Simulation summary

| compound | space group | case | method | remark | result | observed |
|---|---|---|---|---|---|---|
| Fe2NiSn3 | No. 65 | - | vdW-DF-cx | - | theoretical energy gap 0.0 eV | - |
| FeTlO3 | No. 148 | - | DFT-LDA | - | theoretical energy gap 0.0 eV | - |
| Fe2In | No. 164 | - | DFT-LDA | - | formation enthalpy 0.2 eV per atom | - |
| YInOSe2 | No. 129 | - | r²SCAN | doubtful | CBM effective mass 0.23 m_e | - |
| vacancy-ordered double perovskite Cs2PtCl6 | - | +1.6% uniaxial strain along [110] | WC | doubtful | CBM effective mass 0.85 m_e | - |
| Cs2LiVI6 | P-3m1 | +1% uniaxial strain along [0001] | vdW-DF2 | - | N(E) within ~0.2 eV of EF 0.721 states/eV per atom; spin polarisation near the Fermi level 99.31 %; max. atomic spin moment ms 2.187 Bohr magnetons; strain energy per atom 0.319 meV atom⁻¹; uniaxial stress (tension positive) 0.238 GPa | - |
| zinc-blende AlAs | - | -1% biaxial strain in the (001) plane | GW (G0W0 from PBE) | - | theoretical minimum direct band gap 2.756 eV | unstrained AlAs (zincblende, F-43m): smallest direct gap = 3.02 eV (300 K, earlier measurement quoted from literature) |
| C8H12S4 | No. 2 | at 4.5 GPa | HSE06+D3 | - | theoretical energy gap 2.4 eV | - |
| SnPt2S4Se2 | No. 156 | - | HSE06+D3 | - | cell volume per atom 21 A^3/atom | - |
| C6H6N2OS2 | No. 4 | at 2 GPa | rVV10 | - | lowest q = 0 optical phonon frequency ν_opt (minus sign if imaginary) 65.93 cm-1 | - |
| Cr7Sn | No. 139 | - | SOGGA | doubtful: it includes the strain energy of another functional's geometry | formation enthalpy 0.1 eV per atom | - |
| SrZrNi2Sb2 | R3m | - | SevenNet-0 (machine-learned potential) | without LO-TO splitting | highest-frequency Γ mode without LO–TO splitting 244 cm-1 | - |
| PbHgS2 | No. 123 | on the lattice of PbCdS2 | r²SCAN | - | average nearest-neighbor distance ⟨dNN⟩ 2.864 Å; ⟨d⟩ from the Hg site to its 6 NNs 2.866 Å | - |
| Ag2CuSnS4 | No. 121 | - | PET-OMat-S (machine-learned potential) | - | cell volume per atom 23 A^3/atom | - |
| Nb2Ga | I4/mmm | - | r²SCAN | - | volumetric mass density 8.263 g/cc; average nearest-neighbor distance ⟨dNN⟩ 2.820 Å; a 3.437 Å; c-axis lattice parameter 8.694 Å; ⟨d⟩ from the Ga site to its 10 NNs 2.840 Å | - |
| Ca3P2O8 | No. 64 | - | r²SCAN | - | theoretical minimum direct band gap 4.602 eV | - |
| TiCr2AlC2 | No. 194 | +2% uniaxial strain along [0001] | TASK | - | net spin moment 0.6 μ_B/atom | - |
| CaN6 | No. 70 | - | HSE | - | theoretical minimum direct band gap 4.772 eV | - |
| BSe | No. 166 | - | rev-vdW-DF2 | - | mh* (harmonic average over directions) 0.543 m_e | - |
| Ni4In3Sn2Sb | No. 156 | - | DFT-LDA | - | N(E) within ~0.2 eV of EF 0.386 states/eV per atom | - |
| Sr2IrPt3In4 | No. 115 | at 3 GPa | GGA-PBEsol | - | N(E) within ~0.2 eV of EF 0.500 states/eV per atom | - |
| VRu3 | No. 221 | - | GGA-PBEsol | - | N(E) within ~0.2 eV of EF 1.165 states/eV per atom; average Fermi velocity 4.444 10⁵ m/s; GH 152.6 GPa; polycrystalline Young's modulus (Hill) 392.2 GPa; C11 439.9 GPa; C12 236.5 GPa | - |
| TiMn2Pt | No. 123 | spins up-down-up-down | GGA-PBEsol | - | average nearest-neighbor distance ⟨dNN⟩ 2.649 Å | - |
| Au4Mg3 | No. 71 | - | GGA-PBEsol | - | N(E) within ~0.2 eV of EF 0.279 states/eV per atom | - |